formula; space group; theory; cell volume per atom [Å³/atom]; measured
MgPd6Sb2; P-62m; r2SCAN meta-GGA; 17; -
CH6O8P2Pu; P21/c; r2SCAN+rVV10; 10; volume 9.93 Å³/atom (100 K, diffraction)
CeRh6Si4; P-6m2; r2SCAN meta-GGA; 15; -
SrAgIn; Imm2; r2SCAN meta-GGA; 28; -
Cs2PdSeS; Imm2; r2SCAN+rVV10; 30; -
AgCu2Br6; C2/c; r2SCAN+U+rVV10; 26; -
NaBi2US6; R3; r2SCAN+rVV10; 26; -
Y2Cr4Si3C3; C2/c; r2SCAN meta-GGA; 13; -
TiWIr6; P-6m2; r2SCAN meta-GGA; 14; -
La4CuGa12; Im-3m; r2SCAN meta-GGA; 21; -
Ti3ZnGa2; P4/mmm; r2SCAN meta-GGA; 15; -
Cu2Zn; I41/amd; r2SCAN meta-GGA; 12; -
Ag2TaSbO6; Fm-3m; r2SCAN meta-GGA; 12; -
Zn3Mn2O7; Cmc21; r2SCAN+U; 10; -
FrF5; C2/c; r2SCAN meta-GGA; 18; -
Ta2RhC; R-3m; r2SCAN meta-GGA; 14; -
Ca2RhCu; Amm2; r2SCAN meta-GGA; 23; -
OsBr2F2; Cmmm; r2SCAN+rVV10; 20; -
HfCuAg; P4/nmm; r2SCAN meta-GGA; 17; -
LaYCu2; Amm2; r2SCAN meta-GGA; 23; -
Y8PdGa2; C2/m; r2SCAN meta-GGA; 27; -
NpCl4; I41/amd; r2SCAN+U; 26; volume 25.38 Å³/atom (diffraction)
LaHfZn2; P4/mmm; r2SCAN meta-GGA; 21; -
KTlPo2; I4/mcm; r2SCAN+rVV10; 36; -
RbK2YV2O8; P-3m1; r2SCAN meta-GGA; 17; -
NH4AmHP3O10; P-1; r2SCAN+rVV10; 11; -
Cu3Au2Zn8; Cmmm; r2SCAN meta-GGA; 16; -
HgCoBr4; P-42c; r2SCAN+U+rVV10; 31; -
Rb8Pt3O8; C2/m; r2SCAN+rVV10; 23; -
SrIr2In5; Immm; r2SCAN meta-GGA; 23; -
YZrMo4; F-43m; r2SCAN meta-GGA; 19; -
Li4CuWO6; C2; r2SCAN+U; 9; -